Computed values

crystal, space group, case, functional, remark, result, experimental value
La2Fe2Al2C, C2/m, -, r2SCAN, -, volume 19 Å³ per atom, -
rhombohedral ScNbC2, R-3m, -, PBEsol, -, elastic constant C13 132.3 GPa; elastic constant C33 435.7 GPa; elastic constant C44 179.7 GPa; Drude plasma energy (mean over directions) 3.328 eV; Drude plasma energy (in the basal plane) 3.362 eV; Drude plasma energy (along c) 3.259 eV, -
orthorhombic SrAgSn, Imm2, -, PET-OMAD-S (machine-learned potential), -, formation energy -0.6 eV per atom, -
orthorhombic PH2F3, Cmcm, -, HSE06+D3, -, calculated band gap 8.5 eV, -
orthorhombic TiSe, Pnma, -, r2SCAN, -, formation energy -1.3 eV per atom, "TiSe (phase not stated): formation enthalpy -222 kJ/mol (298.15 K, provisional value, uncertainty 42 kJ/mol, phase homogeneity range uncertain, calorimetry)"
monoclinic ordered Al0.75Ga0.25Te0.5Se0.25S0.25, Cm, -, r²SCAN+D3(BJ), -, mean distance from Al to its 4 nearest neighbours 2.522 Å, -
tetragonal Co4PdPt3, I4/mmm, -, r2SCAN, -, volume 13 Å³ per atom, -
Ba4GeS5, I4, -, r2SCAN, -, mean electron effective mass 0.49 electron masses, -
ScAl2CNO, R-3m, -, evGW@r²SCAN, -, calculated smallest direct gap 2.916 eV, -
cubic Mn3Si, Pm-3m, in the unit cell of Mn3Ge, MS-PBEl, -, density of states within about 0.2 eV of the Fermi level 0.860 states/eV per atom; mean Fermi velocity 1.564 10⁵ m/s; spin polarisation near the Fermi level -75.27 %; largest spin moment on one atom 2.323 μB, "unstrained Mn3Si (Fm-3m): ordered moment 1.72 μB (single crystal, for Mn, single-crystal neutron diffraction)"
CaMg2Hg2, I4/mmm, on the lattice of CaMg2Au2, LDA, -, density of states within about 0.2 eV of the Fermi level 0.494 states/eV per atom, -
tetragonal Al2SiTe, I-42d, -, PBE0, without LO-TO splitting, highest zone-center phonon frequency 477 cm⁻¹, -
tetragonal RbLiMgSe2, I-4m2, -, MACE-MPA-0+D3(BJ) (machine-learned potential), -, volume 26 Å³ per atom, -
cubic ScZrRh2, Fm-3m, -, AM05, -, volume 17 Å³ per atom, -
ilmenite-type MnNiO3, R-3, "-3% biaxial strain in the (0001) plane, other dimensions held", r2SCAN, -, net magnetic moment 0.2 μB per atom, "unstrained MnNiO3 (ilmenite, R-3): saturation moment per atom 0.14 μB (approximate, per formula unit)"
orthorhombic AgAl, Cmme, -, BEEF-vdW, doubtful, density of states within about 0.2 eV of the Fermi level 0.283 states/eV per atom, -
BaGeO3, R-3, -, r2SCAN, -, lowest optical phonon at the zone centre (negative if imaginary) 95.82 cm⁻¹; mean electronic relative permittivity 3.851; long-wavelength refractive index (mean over directions) 1.962; birefringence (extraordinary less ordinary index) -0.051, "BaGeO3 (hexagonal): refractive index 1.678 (at 589 nm, least principal value)"
trigonal RuCo2Ag, P3m1, P = 9 GPa, PBEsol, -, density of states within about 0.2 eV of the Fermi level 0.877 states/eV per atom; mean Fermi velocity 3.339 10⁵ m/s; spin polarisation near the Fermi level -3.29 %; largest spin moment on one atom 1.680 μB, -
trigonal VTa3CN3, P3m1, -, SevenNet-l3i5 (machine-learned potential), -, formation energy -0.9 eV per atom, -
rhombohedral ordered Cd0.25Zn0.75S0.75Se0.25, R3m, -, LDA, -, hole mass (harmonic mean over directions) 0.330 m_e; shear modulus (Hill average) 28.89 GPa; Young's modulus (Hill average) 76.81 GPa; elastic constant C11 114.5 GPa; elastic constant C12 56.30 GPa, -
tetragonal TiPd2, I4/mmm, +1% [100] uniaxial strain, LDA, doubtful, energy relative to the unstrained cell -1.700 meV/atom, -
Li6AsSb, P-6m2, -, PBEsol, -, hole mass (harmonic mean over directions) 0.408 m_e; shear modulus (Hill average) 26.93 GPa; Young's modulus (Hill average) 63.34 GPa; elastic constant C11 80.83 GPa; elastic constant C12 19.23 GPa, -
tetragonal ordered MoGe0.4Si0.6, P4/mmm, -, HSE06, doubtful: it includes the strain energy of another functional's geometry, formation energy 0.1 eV per atom, -
PdAgSn4, P4/mmm, -, HSE06, -, volume 24 Å³ per atom, -
monoclinic ZnV2O6, C2, -, RS-DDH, -, calculated band gap 4.7 eV, "ZnV2O6 (C2/m): band gap 2.09 eV (powder, diffuse reflectance)"
TiNb2Cr, P4/mmm, -, MACE-MPA-0 (machine-learned potential), doubtful: the cell is unstable against strain in DFT, shear modulus (Hill average) 17.15 GPa; Young's modulus (Hill average) 49.59 GPa; elastic constant C11 258.1 GPa; elastic constant C12 109.2 GPa; elastic constant C13 106.5 GPa; elastic constant C33 210.6 GPa, -
tetragonal CaRhP, I41md, -, optB88-vdW, -, volume 19 Å³ per atom, -
Ca3In2Ge, Cmmm, -, rev-vdW-DF2, -, calculated band gap 0.0 eV, -
tetragonal LuInOSe2, P4/nmm, -, PBEsol, without LO-TO splitting, highest zone-center phonon frequency 509 cm⁻¹, -
rhombohedral ordered Ga0.75Al0.25P0.25As0.75, R3m, "biaxially strained by +2.4% in the (11-20) plane, cell otherwise fixed", HSE06, -, "calculated smallest direct gap 1.348 eV; energy relative to the unstrained cell 14.41 meV/atom; mean in-plane stress, positive in tension 4.097 GPa", -
tetragonal KSr2Ca3, P4/mmm, -, PBEsol, doubtful, "Drude plasma energy (mean over directions) 2.519 eV; Drude plasma energy (in the basal plane) 2.682 eV; resistivity times mean free path, ρλ (in the basal plane) 26.38 10⁻¹⁶ Ω m²", -
Ti2MoNi, Cmmm, -, r2SCAN, -, lattice constant a 4.399 Å; lattice constant b 4.400 Å; lattice constant c 6.029 Å; density 7.126 g/cm³; mean distance to the nearest neighbour 2.663 Å; mean distance from Mo to its 14 nearest neighbours 2.847 Å, -